HSE06 predicts that Mg5Ag6Cd (Immm) has a density of states within about 0.4 eV of the Fermi level of 0.243 states/eV per atom.

HSE06 gives delafossite silver indium oxide (#166) a theoretical smallest direct gap of 2.522 eV. Experiment gives AgInO2 (R-3m) a smallest direct gap of 3.0 eV (3-layer polytype, powder, diffuse reflectance).

rVV10 predicts that C4H8N2O4 (#12) (remark: doubtful) has a mean electron mass of 1.82 m_e.

rev-vdW-DF2 gives Ag4TeF2 (#139) an energy of formation of -0.41 eV/atom.

rev-vdW-DF2 predicts that ordered SnPtS1.5Se2.5 (#6) (keeping the Ti2Pt2S3Se5 lattice) (remark: doubtful: the gap is so narrow that the bands may be crossed or inverted) has a theoretical band gap of 0.07 eV.

r²SCAN gives TiTaFeCo (F-43m) an elastic constant C12 of 123.3 GPa, an elastic constant C44 of 81.89 GPa, a largest spin moment on one atom of 1.443 μB, a Poisson's ratio (Hill average) of 0.299, a longitudinal speed of sound in a polycrystal of 5.385 km/s and a transverse speed of sound in a polycrystal of 2.884 km/s.

HSEsol gives Cs2LiMnI6 (P-3m1) a theoretical band gap of 0.00 eV.

r²SCAN predicts that Mg5SrP4 (#164) ([11-20]–[0001] shear strain: +0.75%) has an energy relative to the unstrained cell of 0.141 meV/atom and a shear stress of 0.282 GPa.

r2SCAN+D3(BJ) gives C5H4N2O3S2 (P-1) (at 1.5 GPa) a lowest optical phonon at the zone centre (negative if imaginary) of 73.03 cm⁻¹.

MACE-MPA-0 (machine-learned potential) predicts that Pd8Cu (I4/mmm) has an elastic constant C44 of 76.98 GPa, a Poisson's ratio (Hill average) of 0.348, a longitudinal speed of sound in a polycrystal of 4.325 km/s, a transverse speed of sound in a polycrystal of 2.086 km/s and an elastic Debye temperature of 282.1 K.

r²SCAN predicts that ZrCuGe2 (P4/nmm) has a volume of 16.5 Å³/atom.

MS-B86bl predicts that AlPd5 (#65) (remark: doubtful: it includes the strain energy of another functional's geometry) has an energy of formation of -0.48 eV/atom.